## SiGe [Cm]
r2SCAN meta-GGA results
remark: doubtful: it includes the strain energy of another functional's geometry
heat of formation: 0.02 eV/atom

## tantalum niobium oxide (TaNbO5) [Pmc2_1], uniaxial strain ε = -0.75% along [010]
DFT (PBE) results
distance from Ta to its farthest first-shell neighbor: 2.076 Å
average transverse strain: 0.125 %

## L10 AgAu [P4/mmm], uniaxial strain ε = -1% along [100]
DFT (PBEsol) results
volume: 16.9 Å³ per atom

## HfSi5N8 [Pm]
MACE-MPA-0 (machine-learned potential) results
lowest q = 0 optical phonon frequency ν_opt (minus sign if imaginary): 74.30 cm⁻¹

## Fe-Co-Pd compound Fe5Co4Pd [P4/mmm], biaxial ε_∥ = -1%, (001) plane
DFT (PBE) results
maximum spin magnetic moment on a single atom: 2.876 μ_B
E_strain: 1.146 meV per atom
average of the two in-plane principal stresses (tension taken as positive): -1.633 GPa

## titanium tungsten aluminum carbide (Ti2W2AlC3) [P3m1], uniaxial strain ε = -2% along [0001]
DFT (PBE) results
volume: 11.9 Å³ per atom

## SnSiO4 [P6_3mc], same cell size and shape as SiGeO4
DFT (PBE) results
theoretical bandgap: 4.27 eV

## cobalt nickel silicide (CoNi2Si6) [Immm]
DFT (PBEsol) results
lattice constant a: 3.791 Å
b lattice parameter: 5.344 Å
lattice parameter c: 11.37 Å
calculated density: 4.970 g cm⁻³
mean distance to the closest neighbouring atom: 2.308 Å

## Nb-Mo compound NbMo3 [Cmmm]
SevenNet-l3i5 (machine-learned potential) results
bulk modulus B_0: 242 GPa

## Ba2Hf2O5S [Pmmm]
WC results
remark: doubtful: it includes the strain energy of another functional's geometry
heat of formation: -2.99 eV/atom

## yttrium zirconium sulfide (YZrS2) [R-3m], under an applied pressure of 12 GPa
DFT (PBEsol) results
theoretical bandgap: 0.00 eV

## Pt5S7Se3 [P3m1], ordered P3m1 structure with 30% unlike-atom pairs
rev-vdW-DF2 results
heat of formation: -0.44 eV/atom

## Al5As3Sb2 [R3m]
DFT (PBE) results
volume: 26.2 Å³ per atom

## niobium titanium carbide (Nb2TiC3) [P-3m1]
DFT (PBE) results
volume: 10.9 Å³ per atom

## manganese iron ruthenium arsenide (Mn3Fe2RuAs3) [Amm2], uniaxial strain ε = -0.8% along [100]
DFT (PBE) results
lattice constant a: 3.434 Å
b lattice parameter: 11.06 Å
lattice parameter c: 6.490 Å
calculated density: 8.117 g cm⁻³
mean distance to the closest neighbouring atom: 2.441 Å
minimum distance from Mn to its nearest neighbors: 2.507 Å

## potassium lithium tin nitride (KLiSnN2) [P-4m2], (100) plane strained biaxially by +1%, remaining dimensions unchanged
PET-OMat-S (machine-learned potential) results
lowest q = 0 optical phonon frequency ν_opt (minus sign if imaginary): 82.35 cm⁻¹

## CaLi2Si2 [I4/mmm], at 6 GPa
r2SCAN meta-GGA results
electronic DOS in a window of about ±0.2 eV centered on the Fermi energy: 0.252 states/eV per atom

## CaCl2-type vanadium(IV) oxide
PW91 results
remark: doubtful: it includes the strain energy of another functional's geometry
ΔE relative to Pnma: 28.44 meV per atom

## SnO, sheet, -3% uniaxial strain along a shortest lattice vector
DFT (PBEsol) results
IP: 5.48 eV

## HgZnS2 [P3m1]
Stillinger-Weber (force field) results
lowest q = 0 optical phonon frequency ν_opt (minus sign if imaginary): 74.48 cm⁻¹

## Ta2O5 [Pmm2], +3% biaxial strain in the (100) plane
DFT (PBE) results
volume: 13.5 Å³ per atom
observed: unstrained Ta2O5 (Pmmm): volume 12.73 Å³/atom (diffraction)

## indium germanide (InGe) [Pm-3m]
DFT (PBE) results
remark: without LO-TO splitting
top zone-centre optical mode: 92 cm⁻¹

## beta-trisilicon tetranitride, biaxial ε_∥ = +1.5%, (0001) plane
HSE06@PBE results
theoretical smallest direct gap: 5.993 eV
observed: unstrained Si3N4 (γ, spinel, Fd-3m): band gap 5.05 eV (direct)

## TiBr3 (titanium(III) bromide), isolated sheet, strained -1.5% along both in-plane axes
DFT (PBEsol) results
maximum spin magnetic moment on a single atom: 0.731 μ_B
E_strain: 3.155 meV per atom
mean in-plane 2D stress (positive = tensile): -0.631 N/m